compound, symmetry, case, observed, functional, remark, result
Heusler MnRh2Ge, Fm-3m, -, saturation moment per atom 1.07 μB (L2_1), DFT (PBE), -, magnetic moment 1.18 μ_B/atom
ordered Hg0.5Zn0.5S, Cm, uniaxial strain ε = -3% along [010], -, DFT (PBEsol), -, average electron effective mass 0.07 m_0
Sn2Ni2La, I4/mmm, at 4 gigapascals, -, DFT (PBEsol), -, density of states within about 0.2 eV of the Fermi energy 0.775 states/eV per atom
Sn3Si2C, I-4m2, -, -, DFT (PBE), -, Debye temperature from elastic wave velocities 334.0 K
auricupride (AuCu3), -, -, volume 13.08 Å³/atom (diffraction), DFT (PBEsol), -, atomic volume 12.8 Å³/atom
ordered Ga1.5Al0.5O3, Cm, -, "Ga1.5Al0.5O3 (alloy, monoclinic beta, C2/m): band gap 5.15 eV (film, XPS energy loss onset)", PBEsol+D3, -, calculated energy band gap 2.28 eV
B1 indium monoarsenide, -, -, "InAs (F-43m): highest zone-centre phonon 221.8 cm⁻¹ (polycrystal, 295 K, micro-Raman)", DFT (PBEsol), without LO-TO splitting, highest phonon wavenumber at q = 0 (without LO–TO splitting) 122 1/cm
ordered Al0.5Ga0.5N, P4/mmm, "+1% uniaxial deformation along [110], cell otherwise fixed", -, PBE+D3(BJ), -, calculated minimum vertical band gap 2.111 eV
NiCoFe2, P4/mmm, -, -, EAM (force field), doubtful: it relaxed to a cell whose proportions differ from the given one's by over 8%; without LO-TO splitting, highest phonon wavenumber at q = 0 (without LO–TO splitting) 278 1/cm
silicon(IV) oxide, P3121, at 5 gigapascals, "SiO2 (quartz, P3121) at ambient pressure: a = 4.913, c = 5.405 Å (298 K); SiO2 (β-quartz (low-temperature, trigonal), P3121) at ambient pressure: density 2.65 g/cm³ (298 K)", DFT (PBE), -, length of lattice vector a 4.815 angstrom; cell length c 5.363 angstrom; ρ 2.779 g/cm3; average nearest-neighbor distance ⟨d_NN⟩ 1.630 angstrom
AlInZn3O6, R3m, uniaxial strain ε = +1.5% along [11-20], -, SevenNet-0 (machine-learned potential), -, atomic volume 12.0 Å³/atom
MgFe2O4, Fd-3m, -, volume 10.43 Å³/atom (diffraction), PBE+U, -, atomic volume 11.1 Å³/atom